Simulation summary

Compound  Space group  Case  Functional  Remark  Result  measured
orthorhombic Hg5S2Se2Te  No. 21  -  DFT (PBEsol)  -  volume per atom 29 Å^3/atom  -
PbZrO3  Amm2  -  DFT (PBEsol)  -  total-energy difference E − E_Pm-3m -52.11 meV/atom  -
LaScO3  P3m1  -  rVV10  -  calculated E_gap 3.4 eV  LaScO3 (Pnma): band gap = 6.0 eV (onset of optical conductivity)
triclinic Y2Ga2AlInN6  No. 1  +1.6% (001) biaxial strain, out-of-plane dimension fixed  DFT (PBE)  -  electron effective mass 0.34 m0  -
Pb2ZrTiO6  Pmm2  -  DFT (PBEsol)  -  heat of formation -2.5 eV atom⁻¹  -
orthorhombic WMoGe2Si2  No. 38  +2% biaxial strain parallel to (001)  PET-OMAD-S (machine-learned potential)  -  volume per atom 15 Å^3/atom  -
hexagonal BaAu2  No. 191  -  DFT (PBEsol)  without LO-TO splitting  highest phonon wavenumber at q = 0 (without LO–TO splitting) 110 cm⁻¹  -
TlSe  I4/mcm  -  DFT (LDA)  -  volume per atom 26 Å^3/atom  volume = 28.02 Å³/atom (diffraction)
Co  Fm-3m  -  MACE-MPA-0 (machine-learned potential)  -  GH 105.5 GPa; E_Hill 270.4 GPa; elastic stiffness constant C11 292.8 GPa; elastic stiffness constant C12 162.9 GPa; elastic stiffness constant C44 146.1 GPa  Young's modulus = 199.7 GPa (β (fcc), 298 K), C11 = 225 GPa (298 K), C12 = 160 GPa (298 K), C44 = 92 GPa (298 K); Co (hcp (A3), P63/mmc): shear modulus = 79.92 GPa
rhombohedral Sn2GeSiO8  No. 160  -  WC  -  calculated E_gap 2.3 eV  -
rhombohedral RbAsF6  No. 148  -  DFT (PBEsol)  -  electron effective mass 0.92 m0  -
TiVNbN3  P3m1  -  DFT (PBE)  -  heat of formation -1.2 eV atom⁻¹  -
trigonal InGaP2  No. 156  -  GFN1-xTB (tight binding)  -  elastic stiffness constant C44 26.41 GPa; ν_VRH 0.300; hardness (Vickers, empirical estimate) 4.957 GPa; longitudinal sound velocity vl (polycrystalline) 5.203 km/s; transverse acoustic velocity vT in polycrystalline form 2.781 km/s; ΘD (elastic) 320.1 K  -
hexagonal RhGe  No. 194  -  PET-OMat-S (machine-learned potential)  -  volume per atom 16 Å^3/atom  RhGe (Pnma): volume = 15.01 Å³/atom (diffraction)
Zn2GaAl3O8  R-3m  -  DFT (PBEsol)  -  bulk modulus 198 GPa  -
NbMo2  Fmmm  -  DFT (PBE)  -  mean density of states in a window of roughly ±0.2 eV centred on EF 0.551 states/eV per atom; mean Fermi speed 7.567 10⁵ m/s; GH 96.32 GPa; E_Hill 253.4 GPa; direction-averaged ωp 7.792 eV; directionally averaged resistivity–mean free path product 7.038 10⁻¹⁶ Ω m²  -
cubic Sn  No. 225  -  DFT (LDA)  doubtful  mean Fermi speed 15.48 10⁵ m/s  -
trigonal CdZnS2  No. 156  +0.75% [1-100] uniaxial strain  DFT (PBE)  without LO-TO splitting  highest phonon wavenumber at q = 0 (without LO–TO splitting) 309 cm⁻¹  -
CuPt-ordered Ga2PAs  -  -  PBE0  -  calculated direct gap Eg,dir 2.289 eV  GaP0.5As0.5 (alloy, F-43m): smallest direct gap = 2.04 eV (polycrystal, 1e+17 carriers per cm³, 300 K, electroreflectance)
CuS2  Pnnm  +1% uniaxial strain along [100]  DFT (PBE)  -  volume per atom 17 Å^3/atom  unstrained CuS2 (P21): volume = 15.46 Å³/atom (293 K, diffraction)
hcp Li  P63/mmc  +2.4% biaxial strain in the (11-20) plane  MEAM (force field)  -  lowest q = 0 optical phonon frequency ν_opt (minus sign if imaginary) 109.2 cm⁻¹  -
orthorhombic InAl3P2As2  No. 25  +3% (010) biaxial strain, out-of-plane dimension fixed  mBJ  -  electron effective mass 0.35 m0  -
hexagonal NbMoS4  No. 187  -  GFN1-xTB (tight binding)  doubtful: it relaxed to a cell whose proportions differ from the given one's by over 8%  volume per atom 17 Å^3/atom  -
hexagonal TiSiO4  No. 173  12 GPa  PET-OMAD-S+D3(BJ) (machine-learned potential)  -  volume per atom 14 Å^3/atom  -
tetragonal YPt2Pb2  No. 139  -  PET-OMat-S (machine-learned potential)  -  heat of formation -0.2 eV atom⁻¹  -
monoclinic SnPbSi2Ge4  No. 6  -  DFT (PBE)  -  length of lattice vector a 7.343 angstrom; b lattice parameter 4.183 angstrom; unit-cell parameter c 13.90 angstrom; mass per unit volume 5.306 g/cm3; average nearest-neighbor distance 2.504 angstrom; β (conventional cell) 99.64 °  -
hexagonal AuInO2  No. 194  +2.4% [11-20] uniaxial strain, lateral dimensions fixed  PET-OMat-S (machine-learned potential)  -  E_strain 4.007 meV/atom; uniaxial stress (+ tensile, − compressive) 3.385 GPa  -
MnFe6Co  P4/mmm  -1.5% biaxial strain in the (001) plane  DFT (PBE)  -  mean density of states in a window of roughly ±0.2 eV centred on EF 0.849 states/eV per atom; spin polarisation near the Fermi level 27.09 %; maximum atom-resolved spin moment 2.318 μB; E_strain 4.058 meV/atom; average in-plane normal stress (+ tensile, − compressive) -3.870 GPa  -
WSiC2  P3m1  -  DFT (PBEsol)  -  length of lattice vector a 3.090 angstrom; unit-cell parameter c 5.587 angstrom; mass per unit volume 8.479 g/cm3; average nearest-neighbor distance 1.931 angstrom; shortest C nearest-neighbour distance 1.877 angstrom; first-shell C bond distance (max.) 2.096 angstrom  -
SnMoSe2Te2  -  2D sheet  DFT (PBE)  -  WF 5.0 eV  -
zinc-blende SnC  No. 216  -  DFT (PBEsol)  -  volume per atom 16 Å^3/atom  -
trigonal Mo2SSe3  No. 164  -  HSE06@PBE  -  calculated E_gap 0.9 eV  -